Computed values

γ′-trinickel aluminide [#221] by RPBE → longitudinal speed of sound 6.21 km/s, transverse speed of sound 3.39 km/s, Debye temperature 488 K; vs experimental value: Debye temperature = 360 K (X-ray diffraction)
chromium aluminium carbide MAX phase [#194] by MS2 → longitudinal speed of sound 8.07 km/s, transverse speed of sound 5.00 km/s, Debye temperature 733 K; vs experimental value: longitudinal speed of sound = 7550 m/s (211 MAX phase), transverse speed of sound = 4770 m/s (211 MAX phase), Debye temperature = 648 K (211 MAX phase, calorimetric)
LaNiC2 [Amm2] by PBE+D3 → longitudinal speed of sound 6.11 km/s, transverse speed of sound 3.49 km/s, Debye temperature 480 K; vs experimental value: Debye temperature = 450 K (orthorhombic Amm2, ceramic, calorimetric, specific heat)
Heusler Pd2HfAl by revPBE → longitudinal speed of sound 4.10 km/s, transverse speed of sound 1.35 km/s, Debye temperature 178 K; vs experimental value: Debye temperature = 182 K (polycrystal, calorimetric, T³ term of the low-temperature heat capacity)
LiTi2O4 spinel by PBE → longitudinal speed of sound 7.77 km/s, transverse speed of sound 4.31 km/s, Debye temperature 645 K; vs experimental value: Debye temperature = 685 K (spinel, 10 K, calorimetric, specific heat T^3 term)
fcc calcium metal [#225] by rev-vdW-DF2 → longitudinal speed of sound 4.06 km/s, transverse speed of sound 2.12 km/s, Debye temperature 201 K; vs experimental value: longitudinal speed of sound = 4180 m/s, or 4.18 km/s (fcc (A1), 348 K), transverse speed of sound = 2210 m/s (α (Cu type, fcc)), Debye temperature = 230 K (fcc, low-temperature value)
CsOs2O6 [#227] by revPBE+D3 → longitudinal speed of sound 5.73 km/s, transverse speed of sound 3.36 km/s, Debye temperature 451 K; vs experimental value: Debye temperature = 232 K (β-pyrochlore)
orpiment (diarsenic trisulfide) [#14] by r²SCAN+rVV10 → longitudinal speed of sound 3.37 km/s, transverse speed of sound 2.01 km/s, Debye temperature 212 K; vs experimental value: As2S3 (amorphous): longitudinal speed of sound = 2.5 km/s, transverse speed of sound = 1.49 km/s (290 K), Debye temperature = 171 K (from elastic constants, sound velocities)
EuZn2P2 [#164] by revPBE+D3 → longitudinal speed of sound 4.70 km/s, transverse speed of sound 2.72 km/s, Debye temperature 337 K
hcp hafnium metal by PBE+D3 → longitudinal speed of sound 3.74 km/s, transverse speed of sound 2.07 km/s, Debye temperature 246 K; vs experimental value: longitudinal speed of sound = 3671 m/s, transverse speed of sound = 2 km/s (hcp), Debye temperature = 252 K (hex)
zinc-blende gallium monoarsenide [#216] by r²SCAN+D4 → longitudinal speed of sound 5.11 km/s, transverse speed of sound 3.01 km/s, Debye temperature 349 K; vs experimental value: longitudinal speed of sound = 5150 m/s, transverse speed of sound = 3.35 km/s (300 K), Debye temperature = 346 K (zincblende, from elastic constants)
nickel tantalate (NiTa2O6) [#136] by revPBE+D3 (remark: D3 may have made this false) → longitudinal speed of sound 6.08 km/s, transverse speed of sound 3.17 km/s, Debye temperature 457 K
MnGa4 [#229] by r²SCAN → longitudinal speed of sound 5.27 km/s, transverse speed of sound 3.23 km/s, Debye temperature 410 K; vs experimental value: Debye temperature = 389 K (cubic PtHg4 type, calorimetric, relaxation calorimetry)
rock-salt europium monosulfide by BEEF-vdW → longitudinal speed of sound 4.03 km/s, transverse speed of sound 2.49 km/s, Debye temperature 272 K; vs experimental value: Debye temperature = 276 K (NaCl type, from elastic constants)
magnesium aluminium oxide spinel [#227] by PBE+D3 → longitudinal speed of sound 9.51 km/s, transverse speed of sound 5.27 km/s, Debye temperature 811 K; vs experimental value: longitudinal speed of sound = 9.82 km/s (Voigt-Reuss-Hill average of measured elastic constants), transverse speed of sound = 5.471 km/s (spinel, single crystal, 298 K, Hill average from single-crystal elastic constants, ultrasonic pulse), Debye temperature = 863 K (298 K, from elastic constants)
pyrochlore neodymium zirconium oxide by LDA → longitudinal speed of sound 6.92 km/s, transverse speed of sound 3.83 km/s, Debye temperature 535 K; vs experimental value: Debye temperature = 514 K (pyrochlore, powder, calorimetric, heat capacity)
alpha-yttrium by r²SCAN+rVV10 → longitudinal speed of sound 4.26 km/s, transverse speed of sound 2.55 km/s, Debye temperature 261 K; vs experimental value: longitudinal speed of sound = 4280 m/s (α), transverse speed of sound = 2420 m/s (α), Debye temperature = 214 K (298 K, calorimetric)
LuCo3B2 [P6/mmm] by LDA → longitudinal speed of sound 6.59 km/s, transverse speed of sound 3.77 km/s, Debye temperature 579 K; vs experimental value: Debye temperature = 476 K (calorimetric, specific heat)
CeCo3B2 [#191] by r²SCAN+rVV10 → longitudinal speed of sound 6.66 km/s, transverse speed of sound 3.87 km/s, Debye temperature 576 K; vs experimental value: Debye temperature = 278 K (calorimetric, specific heat)
platinum diarsenide (PtAs2) [#205] by r²SCAN → longitudinal speed of sound 5.21 km/s, transverse speed of sound 3.08 km/s, Debye temperature 384 K; vs experimental value: Debye temperature = 325 K (approximate)
tetraindium triselenide (In4Se3) [#58] by optB86b-vdW → longitudinal speed of sound 3.05 km/s, transverse speed of sound 1.69 km/s, Debye temperature 182 K; vs experimental value: longitudinal speed of sound = 3.15 km/s (polycrystal, ultrasonic measurement), transverse speed of sound = 1.81 km/s (polycrystal, ultrasonic measurement), Debye temperature = 198 K (from elastic constants, ultrasonic pulse-echo)
dicalcium cuprate (Ca2CuO3) [#71] by r²SCAN → longitudinal speed of sound 7.17 km/s, transverse speed of sound 4.07 km/s, Debye temperature 571 K; vs experimental value: Debye temperature = 521 K (single crystal, calorimetric, heat capacity)
chalcopyrite AGS [#122] by r²SCAN+D3 → longitudinal speed of sound 4.52 km/s, transverse speed of sound 2.00 km/s, Debye temperature 240 K; vs experimental value: Debye temperature = 255 K (T → 0 K)
α-cobalt metal [#194] by vdW-DF-cx → longitudinal speed of sound 6.52 km/s, transverse speed of sound 3.56 km/s, Debye temperature 539 K; vs experimental value: longitudinal speed of sound = 5.73 km/s (298 K), transverse speed of sound = 3037 m/s (hcp, polycrystal), Debye temperature = 385 K (moderate-temperature value)
zinc-blende cadmium(II) sulfide [#216] by rVV10 → longitudinal speed of sound 4.06 km/s, transverse speed of sound 1.82 km/s, Debye temperature 203 K; vs experimental value: CdS (P63mc): transverse speed of sound = 1.76 km/s; CdS (hexagonal, P63mc): Debye temperature = 215 K; CdS (hexagonal, point group 6mm, P63mc): longitudinal speed of sound = 4500 m/s (single crystal, extensional mode)
1T-nickel ditelluride [#164] by vdW-DF2 → longitudinal speed of sound 2.84 km/s, transverse speed of sound 1.41 km/s, Debye temperature 140 K
antifluorite Mg2Ge [Fm-3m] by MS2 → longitudinal speed of sound 6.14 km/s, transverse speed of sound 3.87 km/s, Debye temperature 457 K; vs experimental value: Debye temperature = 363 K
hexagonal dipalladium silicide by revPBE → longitudinal speed of sound 5.03 km/s, transverse speed of sound 2.27 km/s, Debye temperature 303 K; vs experimental value: Debye temperature = 337 K (calorimetric, low-temperature specific heat)
hcp elemental cadmium by PBE → longitudinal speed of sound 2.71 km/s, transverse speed of sound 1.31 km/s, Debye temperature 152 K; vs experimental value: longitudinal speed of sound = 2.78 km/s (bulk (plate) velocity), transverse speed of sound = 1500 m/s, or 1.5 km/s (from measured elastic properties), Debye temperature = 165 K (calorimetric, high-temperature value, T > theta/5)
LaCoGe3 [#107] by PBE+D3 → longitudinal speed of sound 4.94 km/s, transverse speed of sound 2.82 km/s, Debye temperature 354 K
carobbiite (potassium fluoride) by PBE+D3 → longitudinal speed of sound 4.72 km/s, transverse speed of sound 2.66 km/s, Debye temperature 324 K; vs experimental value: longitudinal speed of sound = 4.651 km/s (rock salt, 298 K, Hill average of single-crystal constants, ultrasonic pulse), transverse speed of sound = 2.55 km/s (rock salt, polycrystal), Debye temperature = 336 K (calorimetric, low-temperature limit)
lead difluoride (PbF2) [#225] by BEEF-vdW → longitudinal speed of sound 3.50 km/s, transverse speed of sound 1.73 km/s, Debye temperature 218 K; vs experimental value: longitudinal speed of sound = 3.407 km/s (fluorite, 298 K, Hill average of single-crystal elastic constants, resonance), transverse speed of sound = 1.72 km/s (fluorite, polycrystal), Debye temperature = 225 K (cubic, single crystal)